{"compound": "orthorhombic YAlO3", "space_group": "Imma", "system": "+1.5% uniaxial strain along [001]", "method": "PBE", "electron effective mass m* [m_e]": 0.81}
{"compound": "rhombohedral PbSiP2", "space_group": "R3m", "method": "r2SCAN+rVV10", "electron effective mass m* [m_e]": 0.31}
{"compound": "tetragonal CdZn3O2Te2", "space_group": "P-4m2", "method": "MACE-MPA-0 (machine-learned potential)", "E_form [eV atom⁻¹]": -0.76}
{"compound": "trigonal TaSi5C6", "space_group": "P3m1", "method": "PET-OMat-S (machine-learned potential)", "E_form [eV atom⁻¹]": -0.14}
{"compound": "rhombohedral Pb2Zn5S6Se", "space_group": "R3m", "method": "PBE", "E_form [eV atom⁻¹]": -0.61}
{"compound": "monoclinic TaNb2C3", "space_group": "Cm", "method": "SevenNet-0 (machine-learned potential)", "Voigt–Reuss–Hill shear modulus [GPa]": 88.25, "E_Hill [GPa]": 241.5, "total energy with respect to the C2/m configuration with 44% unlike-atom pairs [meV per atom]": -0.368, "Poisson's ratio (Voigt–Reuss–Hill average)": 0.368, "polycrystalline longitudinal sound velocity [km/s]": 6.561, "aggregate shear-wave velocity V_S [km/s]": 2.997}
{"compound": "MoCoNiSi6", "space_group": "I4mm", "system": "+1.5% biaxial strain in the (001) plane", "method": "LDA", "density of states within about 0.2 eV of the Fermi energy [states/eV per atom]": 0.356}
{"compound": "ScMoGa2", "space_group": "Pmm2", "method": "PBE", "density of states within about 0.2 eV of the Fermi energy [states/eV per atom]": 0.730, "Fermi velocity averaged over the Fermi surface [10⁵ m/s]": 3.016}
{"compound": "orthorhombic Sn2GeSiO8", "space_group": "Cmm2", "system": "-1% biaxial strain in the (001) plane", "method": "HSE06@PBE", "calculated direct band gap [eV]": 3.034}
{"compound": "TeMo3O12", "space_group": "Pm", "method": "r2SCAN", "remark": "doubtful: it includes the strain energy of another functional's geometry", "E_form [eV atom⁻¹]": -1.71}
{"compound": "Ti2S3Se", "space_group": "P3m1", "system": "-0.8% biaxial strain in the (0001) plane", "method": "LDA", "calculated bandgap [eV]": 0.00}
{"compound": "SnSi2Ge3", "space_group": "I-4m2", "method": "PBE", "volume per atom [Å³ per atom]": 24.3}
{"compound": "monoclinic AuCuPb4Sn4", "space_group": "C2", "system": "+1% biaxial strain in the (001) plane", "method": "PET-OMat-S (machine-learned potential)", "volume per atom [Å³ per atom]": 27.8}
{"compound": "inverse perovskite LiBaF3", "system": "+3% shear strain between [110] and [001]", "method": "MS2", "calculated direct band gap [eV]": 6.924, "measured": "unstrained LiBaF3 (Pm-3m): band gap 9.8 eV"}
{"compound": "cubic Pd", "space_group": "Fm-3m", "system": "+1% uniaxial strain along [111]", "method": "PBEsol", "lattice parameter a [angstrom]": 3.882, "volumetric mass density [g/cm³]": 12.09, "mean nearest-neighbour distance [angstrom]": 2.733, "shortest Pd nearest-neighbour distance [angstrom]": 2.733, "longest Pd–X distance (X = first-shell neighbor) [angstrom]": 2.757, "mean transverse normal strain [%]": -0.324, "measured": "unstrained Pd (Fm-3m): density 12.02 g/cm³ (at STP); unstrained Pd (fcc, Fm-3m): a = 3.89 Å (298 K)"}
{"compound": "trigonal Zr2SeTe3", "space_group": "P3m1", "method": "LDA", "remark": "doubtful: it includes the strain energy of another functional's geometry", "E_form [eV atom⁻¹]": -0.88}
{"compound": "orthorhombic Sr2NiIn2O6", "space_group": "Cmce", "method": "r2SCAN", "largest atomic spin magnetic moment [μB]": 1.440}
{"compound": "Sb2Hf2O7", "space_group": "Fd-3m", "method": "RPBE", "directionally averaged hole effective mass (harmonic mean) [m_e]": 1.832}
{"compound": "wurtzite GaP", "system": "on the lattice of AlP", "method": "PBEsol", "calculated direct band gap [eV]": 1.211, "measured": "GaP (P63mc): band gap 2.19 eV (nanostructure, film, 10 K, photoluminescence excitation)"}
{"compound": "Na2Ga2S3Se", "space_group": "Pm", "method": "PBE", "mean distance between the sodium site and the 4 closest atoms [angstrom]": 2.910}
{"compound": "cuprite Cu2O", "system": "+1.2% biaxial strain in the (001) plane", "method": "rigid-ion Morse (force field)", "lowest q = 0 optical phonon frequency ν_opt (minus sign if imaginary) [1/cm]": -46.84}
{"compound": "Cs3RbFe2O5", "space_group": "C2/c", "method": "PBE+U", "net spin moment [μB per atom]": 0.00}
{"compound": "monoclinic Al4P3As", "space_group": "Cm", "method": "HSE06@PBE", "calculated direct band gap [eV]": 2.465}
{"compound": "TaWGe2", "space_group": "P4/mmm", "method": "PBEsol", "E_form [eV atom⁻¹]": 0.46}
{"compound": "wurtzite AlAs", "space_group": "P63mc", "method": "PBE", "static ε_r": 11.5, "measured": "AlAs (F-43m): static permittivity 10.06 (300 K)"}
{"compound": "triclinic Si2Bi3PO14", "space_group": "P1", "method": "MACE-MPA-0 (machine-learned potential)", "volume per atom [Å³ per atom]": 13.7}
{"compound": "orthorhombic Co2Ge", "space_group": "Pnma", "method": "PBEsol", "calculated bandgap [eV]": 0.00, "measured": "Co2Ge (hexagonal, P63/mmc): band gap 0 eV (metallic, no gap)"}
{"compound": "2H-AlN", "method": "LDA (VWN)", "calculated direct band gap [eV]": 4.260, "measured": "band gap 6.2 eV (2H, direct)"}
{"compound": "RbCrTa2O7", "space_group": "Pmc21", "method": "PBE+U", "largest atomic spin magnetic moment [μB]": 3.010}
{"compound": "Cd3HgTe4", "space_group": "Cm", "system": "-1.5% biaxial strain in the (010) plane", "method": "PET-OMAD-S (machine-learned potential)", "energy relative to the unstrained structure [meV per atom]": 2.653, "average in-plane stress (σ_xx + σ_yy)/2 (tensile > 0) [GPa]": -0.812}
{"compound": "monoclinic LaTaO4", "space_group": "P2_1/c", "system": "+1% uniaxial strain along [010]", "method": "LDA", "volume per atom [Å³ per atom]": 13.2, "measured": "unstrained LaTaO4 (P21/c): volume 13.63 Å³/atom (diffraction)"}
{"compound": "Ba3WS6", "space_group": "Fm-3m", "method": "PBE", "remark": "doubtful: the gap is so narrow that the bands may be crossed or inverted", "calculated direct band gap [eV]": 0.178}